Calculated properties

## zinc blende BeSe
PET-OMat-S (machine-learned potential) results
K0: 74 GPa
measured: bulk modulus = 92.2 GPa (zinc blende (B3), powder, 300 K)

## SnTiSi2O8 (space group Pmmm, orthorhombic)
rigid-ion Morse (force field) results
K0: 262 GPa

## ordered In0.5Ga0.25Al0.25Sb (space group Pmm2, orthorhombic)
GGA-PBEsol results
K0: 47 GPa

## ordered Hg0.5Cd0.5Se0.5Te0.5 (space group I-4m2, tetragonal)
PET-OMat-S (machine-learned potential) results
K0: 38 GPa